GGA-PBEsol gives CoDySi3 [#107] a mean density of states in a window of roughly ±0.2 eV centred on EF of 1.630 states/eV per atom, a DOS spin polarization near EF of -83.63 % and a largest on-site spin moment of 4.687 μ_B.
GGA-PBEsol predicts that CoFeTaSi [#216] has a bulk modulus K of 252 GPa.
HISS gives Li [Im-3m] (-2.4% uniaxial strain along [001]) a mean density of states in a window of roughly ±0.2 eV centred on EF of 0.396 states/eV per atom, a mean Fermi velocity ⟨vF⟩ of 10.33 10⁵ m/s, a strain energy of -0.434 meV per atom and a longitudinal stress in uniaxial tension (+) or compression (−) of 0.018 GPa.
GGA-PBEsol predicts that Sn2Ge4Se2TeS3 [#8] has an E_form of -0.28 eV/atom.
LDA predicts that PdSeO3 [P21/m] (-1.6% biaxial strain in the (001) plane) has a strain energy of 1.133 meV per atom and a mean in-plane normal stress in the tension-positive convention of -0.641 GPa.
GGA-PBEsol predicts that vacancy-ordered double perovskite PtCs2I6 has a lowest optical phonon frequency at Γ (imaginary shown as negative) of 23.70 cm-1.
LDA predicts that BFCl2 [#63] (under 6 GPa pressure) has a calculated energy gap of 4.41 eV.
r²SCAN gives Cd3Zn2S3Te2 [#5] an average distance between Zn and its 4 nearest neighbours of 2.439 angstrom and an average distance between Cd and its 4 nearest neighbours of 2.684 angstrom.
Experimentally, SnHgK2Se4 (tetragonal) has a band gap of 2.01 eV. WC predicts that SnHgK2Se4 [#121] has a calculated energy gap of 1.48 eV.
GGA-PBEsol gives Cu2SrGeSi [#107] (using the SrAg2GeSi cell parameters) a mean density of states in a window of roughly ±0.2 eV centred on EF of 0.357 states/eV per atom, a directionally averaged bare plasma frequency of 5.401 eV, an intraband plasma frequency ωp (E ∥ ab) of 4.910 eV, an ωp ∥ c of 6.268 eV, a product of resistivity and electron mean free path, averaged over directions of 13.60 10⁻¹⁶ Ω m² and a basal-plane ρλ of 15.47 10⁻¹⁶ Ω m².
As measured, CuLuSi (P63/mmc) has a volume of 17.33 Å³/atom (diffraction). r²SCAN predicts that CuLuSi [#194] has a V/N of 17.4 Å³ per atom.
rSCAN predicts that Zn3BeS2Se2 [#38] has a calculated energy gap of 2.57 eV.
Experimentally, TaGaO4 (P2/c) has a band gap of 4.61 eV (powder, diffuse reflectance). HSE predicts that TaGaO4 [#12] has a calculated energy gap of 5.82 eV.
r2SCAN+D4 gives ZnMg3Se4 [#38] (+2% equibiaxial strain in (010)) an orientationally averaged electronic relative permittivity εr,∞ of 4.531 and an orientationally averaged refractive index in the long-wavelength limit of 2.129.
GGA-PBEsol predicts that GaInZn2 [#123] (remark: without LO-TO splitting) has a highest phonon wavenumber at q = 0 (without LO–TO splitting) of 151 cm-1.
GGA-PBEsol gives TaLi2NaO4 [#12] a bulk modulus K of 53 GPa.
GGA-PBEsol predicts that HfTe [#62] has an E_form of -0.72 eV/atom.
MACE-MPA-0 (machine-learned potential) gives AlCuNi [#74] (using the TiCuAl cell parameters) (remark: without LO-TO splitting) a highest phonon wavenumber at q = 0 (without LO–TO splitting) of 425 cm-1.
LDA gives orthorhombic FeB4 a mean density of states in a window of roughly ±0.4 eV centred on EF of 0.370 states/eV per atom.
HSE gives Ge3N4 [#220] a calculated direct gap Eg,dir of 3.514 eV.
HSE predicts that HgCdTe2 [#156] has a V/N of 35.4 Å³ per atom.
LDA predicts that TiMoSiGe3 [#5] (remark: doubtful: it includes the strain energy of another functional's geometry) has an E_form of -0.39 eV/atom.
ωB97X predicts that LaZrTaO6 [P42nm] has a calculated energy gap of 9.99 eV.
rVV10 predicts that Re2S2SeTe [#156] has a bulk modulus K of 52 GPa.